First-principles data

With hybrid DFT (HSE06), we obtain for Rb2CdF2Cl2 (space group I4/mmm) a theoretical VBM–CBM gap of 5.30 eV. With DFT-PBEsol, we obtain for AlSi (space group P21/m, #11) a cell volume per atom of 16.2 A^3/atom. Calculations on Se5Zr (space group Cmcm, #63) (-2.4% uniaxial strain along [001], other dimensions held) with r2SCAN+D3(BJ) (remark: without LO-TO splitting) yield a highest Γ-point phonon frequency of 309 cm-1. Calculations on Pd2PtTa (space group P4/mmm, #123) (on the lattice of VPd2Pt) with DFT (r2SCAN) yield a mean nearest-neighbour distance of 2.729 Å and a ⟨d⟩ from the Ta site to its 12 NNs of 2.745 Å. With DFT (r2SCAN), we obtain for BeCu2Br4 (space group I-42m) a density of 4.540 g/cm3, a mean nearest-neighbour distance of 2.269 Å, a unit-cell edge length a of 5.669 Å, a cell parameter along the c axis of 10.37 Å and a mean interatomic distance between bromine and its 3 nearest neighbouring atoms of 2.364 Å. With DFT (r2SCAN), we obtain for ordered Cd0.6Hg0.4Se0.2Te0.8 (space group R3m, #160) a ΔHf of -0.44 eV atom⁻¹. With hybrid DFT (HSE06), we obtain for Al3RuTa2 (space group R-3m, #166) (remark: without LO-TO splitting) a highest Γ-point phonon frequency of 541 cm-1. With HISS+SOC, we obtain for Be2BiSb3Si2 (space group C2, #5) a CBM effective mass of 0.35 m_0. With hybrid DFT (HSE06), we obtain for Ba4SrAu2S7O (space group Cm) (-1.5% biaxial strain in the (100) plane) a theoretical VBM–CBM gap of 1.18 eV. Calculations on AlCoCuNb (space group F-43m, #216) with PET-OMAD-S (machine-learned potential) yield an isotropic aggregate VP of 5.529 km s⁻¹, a transverse elastic wave velocity in the polycrystal of 2.392 km s⁻¹ and a Debye temperature from elastic constants of 340.4 K. With DFT (LDA), we obtain for CuTa2W2 (space group I4/mmm, #139) (remark: doubtful: it includes the strain energy of another functional's geometry) a ΔHf of 0.09 eV atom⁻¹. Calculations on B2NP (space group I-42d, #122) (+2% uniaxial strain along [100], other dimensions held) with DFT-PBEsol yield a theoretical VBM–CBM gap of 2.05 eV. With r2SCAN+rVV10, we obtain for GeO4Ti (space group P-421m, #113) a ΔHf of -2.60 eV atom⁻¹. With hybrid DFT (HSE06), we obtain for KNa4CuO2Se (space group P4/mmm) a theoretical VBM–CBM gap of 2.84 eV. With hybrid DFT (HSE06), we obtain for InNbTi (space group I4mm, #107) (remark: without LO-TO splitting) a highest Γ-point phonon frequency of 230 cm-1. With DFT (r2SCAN), we obtain for ZrNbMoPd (space group F-43m) a resistivity ρ at 300 K of 26.9 μΩ cm. With DFT (r2SCAN), we obtain for BiKLaRbSe4 (space group P2/m, #10) a cell volume per atom of 32.6 A^3/atom. With WC, we obtain for Ge3N8PbSi2 (space group R3m, #160) a theoretical VBM–CBM gap of 1.71 eV. With DFT (LDA), we obtain for PRh3Y (space group I4mm, #107) an electronic density of states near the Fermi level (within about 0.2 eV) of 0.534 states/eV per atom. With DFT (r2SCAN), we obtain for Cs3ReO4 (space group I-42m) (remark: doubtful: two programs disagree under PBEsol) a ne − no of -0.034. With MS1, we obtain for BeGe2MgP4 (space group I-4, #82) a theoretical VBM–CBM gap of 1.74 eV. With r2SCAN+D3(BJ), we obtain for WSSe (space group R3m) (at 6 GPa) a unit-cell edge length a of 3.190 Å, a cell parameter along the c axis of 17.90 Å, a density of 9.312 g/cm3, a mean nearest-neighbour distance of 2.430 Å, a shortest Se–neighbor distance in the first coordination shell of 2.508 Å and a longest Se–neighbour distance in the first coordination sphere of 2.508 Å. Calculations on GeSiSn (space group C2/m, #12) with hybrid DFT (HSE06) yield a lowest Γ-point phonon frequency excluding acoustic modes (imaginary reported as negative) of 61.80 cm-1. With DFT-PBEsol, we obtain for selenium(IV) oxide (space group Ama2, #40) a cell volume per atom of 15.0 A^3/atom. In the lab, SeO2 (P42/mbc) shows a volume of 14.58 Å³/atom (139 K, diffraction).